Compound & Space group & Case & experiment & Method & Volume [Å³ per atom] \\
\hline
Sn$_{2}$Si$_{3}$Ge$_{5}$ & I-4m2 & +1.2% biaxial strain in the (001) plane & - & vdW-DF & 27 \\
MgCdTe$_{2}$ & P3m1 & - & - & PBEsol & 34 \\
fcc La & Fm-3m & - & volume 37.30 Å³/atom (diffraction) & r2SCAN & 37 \\
magnesite (magnesium carbonate) & R-3c & - & volume 9.30 Å³/atom (diffraction) & SevenNet-l3i5 (machine-learned potential) & 10 \\
yttrium niobate (YNbO$_{4}$) & P2$_{1}$ & at 6 GPa & YNbO4 (C2/c) at ambient pressure: volume 12.22 Å³/atom (diffraction) & PBEsol & 11 \\
B2 AuCd & Pm-3m & +2.4% biaxial strain in the (001) plane & unstrained AuCd (Pm-3m): volume 18.30 Å³/atom (diffraction) & revPBE & 20 \\
Cu$_{2}$Al$_{3}$ & R-3m & - & - & PET-OMat-S (machine-learned potential) & 14 \\
beta-In2Se3 & R-3m & - & volume 27.85 Å³/atom (diffraction) & LDA & 24 \\